First-principles data

PBE run on PdCo [R-3m] (remark: not the ground state) finished: mass per unit volume = 10.25 g cm⁻³, average nearest-neighbor distance ⟨d_NN⟩ = 2.644 Å, length of lattice vector a = 2.687 Å, c lattice constant = 12.85 Å, average nearest-neighbor distance at the 12-coordinate Pd site = 2.666 Å
PBEsol run on rhombohedral LaGaO3 [R-3c] finished: atomic volume = 11.7 A^3/atom; vs observed: volume = 11.91 Å³/atom (diffraction)
r2SCAN run on La2FeAlO6 [P4/mmm] finished: N(E) within ~0.2 eV of E_F = 0.236 states/eV per atom, spin polarization near the Fermi level = -53.80 %, largest on-site spin moment = 2.186 μ_B
PBE run on VSn2PtS8, sheet, +0.8% biaxial strain in its plane finished: total magnetic moment per atom = 0.08 μB/atom